Calculations on D022 TaAl3 with rev-vdW-DF2 yield a mean atomic volume of 15.9 A^3/atom. Experimentally, TaAl3 (I4/mmm) has a volume of 15.75 Å³/atom (293 K, diffraction). With GFN1-xTB (tight binding), we obtain for rocksalt TiN (space group #225) (+2.4% axial strain in the [001] direction) a mean atomic volume of 9.3 A^3/atom. As measured, unstrained TiN (Fm-3m) has a volume of 9.49 Å³/atom (diffraction).